Calculated properties

compound	symmetry	case	theory	remark	ΔEf [eV per atom]	expt.
rhombohedral InTe	R3m, #160	-	PBE+D3(BJ)	-	-0.3	InTe (I4/mcm): formation enthalpy = -17.2 kcal/mol (298 K)
tetragonal Pd5Au3	I4/mmm, #139	-	WC	-	-0.1	-
orthorhombic GeS	-	two-dimensional structure, 1 layer	PBEsol	doubtful: it includes the strain energy of another functional's geometry	-0.2	-
monoclinic In2Ga4P3As3	Cm, #8	-	PET-OMAD-S (machine-learned potential)	-	-0.3	-
orthorhombic CaHfTe3	Pnma, #62	-	PBE	-	-1.1	-
tetragonal gamma-LiAlO2	-	-	PW91	doubtful: it includes the strain energy of another functional's geometry	-2.7	formation enthalpy = -1190 kJ/mol (298 K, Kubaschewski's thermochemical tables)
monoclinic Ga4AlP3Sb2	Cm, #8	-	PBE	-	-0.3	-
Zr3CN2	P-3m1	-	SevenNet-0 (machine-learned potential)	-	-1.5	-
tetragonal RbK2TaO8	I-4, #82	-	MACE-MPA-0 (machine-learned potential)	-	-1.6	-
monoclinic Ta2WMoP4	Cm, #8	-	r2SCAN+rVV10	doubtful: it includes the strain energy of another functional's geometry	-0.8	-
trigonal PbCdSSe	P3m1, #156	-	r2SCAN	-	-0.6	-
monoclinic In3Al2GaN6	C2/m, #12	-	PET-OMat-S (machine-learned potential)	-	-0.2	-
GeWTe3	-	two-dimensional structure	PET-OMat-S (machine-learned potential)	-	0.2	-
double perovskite Cs2AgInBr6	Fm-3m, #225	-	MACE-MPA-0 (machine-learned potential)	-	-1.3	-
monoclinic InSe	C2/m	-	PET-OMAD-S+D3(BJ) (machine-learned potential)	doubtful: it relaxed to a cell whose proportions differ from the given one's by over 8%	-0.5	InSe (phase not stated): formation enthalpy = -120 kJ/mol
CdZnP2S6	C2	-	rev-vdW-DF2	doubtful: it includes the strain energy of another functional's geometry	-0.5	-